Simulation summary

compound; symmetry; case; method; result; experimental value
Zr6SiP2; No. 189; -; r2SCAN; V/N 19.1 Å³ per atom; -
WSe2; P-6m2; at 1.5 GPa; r2SCAN+rVV10; electron effective mass m* 0.49 m0; -
CsCl-type indium monotelluride; -; at 3 GPa; r2SCAN; V/N 27.1 Å³ per atom; InTe (Fm-3m) at ambient pressure: volume = 29.22 Å³/atom (diffraction)
ordered Fe3Al0.75Ga0.25; No. 44; spins alternating (010) planes; PBEsol; "density of states N(E) averaged over approximately EF ± 0.4 eV 1.244 states/eV per atom; electron spin polarization in an energy window around EF 2.06 %; maximum spin magnetic moment on a single atom 1.549 Bohr magnetons; ΔE relative to the FM-initialized calculation 103.5 meV per Fe atom"; -